When HfPd2In in P4/mmm (+1.5% uniaxial strain along [100]) is calculated with DFT-PBEsol, the volume per atom is 17.8 Å³/atom.
We ran DFT (LDA) on potassium pentaselenide in C2/m and found that its volume per atom is 26.6 Å³/atom.
We ran rVV10 on C24H10F24N10Rh2 in P-1 and found that its volume per atom is 12.0 Å³/atom. In the lab, it shows a volume of 12.58 Å³/atom (100 K, diffraction).
When tellurium in R-3 (external pressure of 0.5 GPa) is calculated with hybrid DFT (HSE06), the volume per atom is 35.6 Å³/atom. Experimentally, Te (P3121) at ambient pressure has a volume of 34.00 Å³/atom (diffraction).
When Bi5GeS4 in I4/m is calculated with DFT-PBEsol, the volume per atom is 25.3 Å³/atom.
When NbTiN2 in P4/mmm is calculated with DFT-PBEsol, the volume per atom is 9.9 Å³/atom.
When MnFeNi4Ga2 in P4/mmm is calculated with DFT-PBEsol, the volume per atom is 11.4 Å³/atom.
We ran PET-MAD-S 1.6 (machine-learned potential) on Bi3O4At in P4/mmm and found that its volume per atom is 19.8 Å³/atom.
We ran DFT-PBEsol on HgBaKSb in P-43m and found that its volume per atom is 34.6 Å³/atom.
When YSc2Pd3 in P4/mmm (at 5 GPa) is calculated with DFT-PBEsol, the volume per atom is 17.7 Å³/atom.
When CuSn2O3 in P4mm (+0.75% uniaxial strain along [110]) is calculated with r2SCAN+D3(BJ), the volume per atom is 16.0 Å³/atom.
When Nb7Ge in I4/mmm (uniaxially strained by +3% along [110]) is calculated with DFT (r2SCAN), the volume per atom is 17.8 Å³/atom.
When C3F6 in P-1 is calculated with HSE06+D3(BJ), the volume per atom is 13.7 Å³/atom.
We ran HSE06+D3(BJ) on TiWS3Se in R3m and found that its volume per atom is 17.8 Å³/atom.
When Cu2InSb in P4/mmm is calculated with DFT-PBEsol, the volume per atom is 19.1 Å³/atom.
We ran hybrid DFT (HSE06) on Ti2Nb4Mo8AlAg in C2/m and found that its volume per atom is 16.0 Å³/atom.
When C4H10N2O4 in P2_12_12_1 (external pressure of 8 GPa) is calculated with SCAN+rVV10, the volume per atom is 6.4 Å³/atom. In the lab, C4H10N2O4 (P212121) at ambient pressure shows a volume of 8.11 Å³/atom (diffraction).
When SbGaN2 in P-3m1 is calculated with DFT (r2SCAN), the volume per atom is 13.7 Å³/atom.
When TaLiTe2 in P6_3/mmc is calculated with DFT-PBEsol, the volume per atom is 22.0 Å³/atom.
When CdSiN2 in I-42d (-2.4% (001) biaxial strain) is calculated with hybrid DFT (HSE06), the volume per atom is 11.6 Å³/atom.
When RuNb8 in I4/mmm is calculated with DFT-PBEsol, the volume per atom is 16.9 Å³/atom.
When Ag5NO4Se in P4/nmm is calculated with mBEEF, the volume per atom is 15.3 Å³/atom.
We ran DFT-PBEsol on CoCu2Pt2Pd4 in Imm2 and found that its volume per atom is 13.6 Å³/atom.
When Au2Al in P63/mmc is calculated with DFT (r2SCAN), the volume per atom is 16.6 Å³/atom.
We ran DFT-PBEsol on MgPb3Sn2S6 in P3m1 (-0.5% biaxial strain in the (0001) plane) and found that its volume per atom is 23.6 Å³/atom.
We ran PET-OMat-S (machine-learned potential) on Ce4Pt3GeIn2 in Amm2 and found that its volume per atom is 23.6 Å³/atom.
When In2MgGeN4 in I-42m is calculated with PET-OMat-S (machine-learned potential), the volume per atom is 14.0 Å³/atom.
When Ir7Ti in Fm-3m is calculated with DFT-PBEsol, the volume per atom is 14.1 Å³/atom.
When PtSSe in P6_3mc is calculated with r2SCAN+rVV10, the volume per atom is 20.6 Å³/atom.
When Sn2CoMn3V2 in R3m is calculated with DFT-PBEsol, the volume per atom is 13.0 Å³/atom.
We ran PET-OMat-S (machine-learned potential) on Ba3GeAlSn2 in Imm2 (uniaxially strained by -3% along [100]) and found that its volume per atom is 35.0 Å³/atom.
When HP1-SiS2 in P21/c is calculated with r2SCAN+D3(BJ), the volume per atom is 22.7 Å³/atom. Measurements on SiS2 (I-42d) find a volume of 21.34 Å³/atom (diffraction).